DSH gives ordered In0.25Al0.75P0.5As0.5 [Cm, No. 8] a calculated largest gap near EF of 2.283 eV and a calculated energy of the lowest unoccupied state relative to the highest occupied state of 2.283 eV. DFT (LDA) predicts that Ca2TeCl2 [P-3m1, No. 164] has a calculated largest gap near EF of 2.562 eV and a calculated energy of the lowest unoccupied state relative to the highest occupied state of 2.562 eV. DFT-HSE06 gives CdZn17Se18 [Cm, No. 8] a calculated largest gap near EF of 2.261 eV and a calculated energy of the lowest unoccupied state relative to the highest occupied state of 2.261 eV. r2SCAN-L predicts that Hg substituting for Na in NaTlO2 [I41/amd] (1 in 8) has a calculated largest gap near EF of 0.285 eV and a calculated energy of the lowest unoccupied state relative to the highest occupied state of 0.000 eV. Experiment gives Ba3Y4O9 (R3) a band gap of 5.59 eV (powder, diffuse reflectance). RS-DDH gives Ba3Y4O9 [R3] a calculated largest gap near EF of 5.691 eV and a calculated energy of the lowest unoccupied state relative to the highest occupied state of 5.691 eV. HSE12 predicts that Zn incorporated on the Al sublattice (site 2 of 2) in Al4MgO7 [C2/c, No. 15] (1 out of 16) has a calculated largest gap near EF of 4.867 eV, a calculated energy of the lowest unoccupied state relative to the highest occupied state of 1.041 eV, a total spin magnetic moment of the cell of 1 μ_B and a maximum local spin moment of 0.530 μ_B. SOGGA11-X gives In substituting for Cu (site 2 of 3) in γ-CuMoO4 [P-1] (1 in 6) (remark: doubtful) a calculated largest gap near EF of 2.490 eV, a calculated energy of the lowest unoccupied state relative to the highest occupied state of 2.490 eV, a total spin magnetic moment of the cell of 2 μ_B and a maximum local spin moment of 0.830 μ_B. DFT (LDA) gives I substituting for Se (site 1 of 2) in Cu3PS2Se2 [Pmn21] (1 in 8) (remark: doubtful) a calculated largest gap near EF of 0.228 eV. DFT-PBEsol predicts that As incorporated on the S sublattice in NiRb2S2 [Immm, No. 71] (25% As-doped) (remark: doubtful) has a calculated largest gap near EF of 0.459 eV. DFT-HSE06 gives Ag2CaSe2 [P-3m1, No. 164] a calculated largest gap near EF of 1.519 eV and a calculated energy of the lowest unoccupied state relative to the highest occupied state of 1.519 eV. DFT-HSE06 predicts that a neutral S vacancy (next to 1 Cd and 3 Mg) in Mg3Cd4S4Se3 [P1] (28-atom cell) has a calculated largest gap near EF of 2.303 eV and a calculated energy of the lowest unoccupied state relative to the highest occupied state of 2.303 eV. DFT-HSE06 predicts that AlPtTa [F-43m, No. 216] has a calculated largest gap near EF of 1.214 eV and a calculated energy of the lowest unoccupied state relative to the highest occupied state of 1.214 eV. optB88-vdW gives CuNa5O2S [P4/mmm, No. 123] a calculated largest gap near EF of 1.687 eV and a calculated energy of the lowest unoccupied state relative to the highest occupied state of 1.687 eV. HSE12s gives Zn incorporated on the Ga sublattice in ordered Ga0.2Al0.8As0.4Sb0.6 [R3m, No. 160] (25% Zn-doped) (remark: doubtful) a calculated largest gap near EF of 0.754 eV, a total spin magnetic moment of the cell of 0.000 μ_B and a maximum local spin moment of 0.000 μ_B. DFT-HSE06 gives Zn2MgS3 [P31m, No. 157] a calculated largest gap near EF of 3.659 eV and a calculated energy of the lowest unoccupied state relative to the highest occupied state of 3.659 eV. DFT-HSE06 gives Pb incorporated on the In sublattice (site 2 of 2) in ordered In0.4Al0.6N [R3m, No. 160] (1 out of 6) a calculated largest gap near EF of 1.311 eV and a calculated energy of the lowest unoccupied state relative to the highest occupied state of 0.000 eV.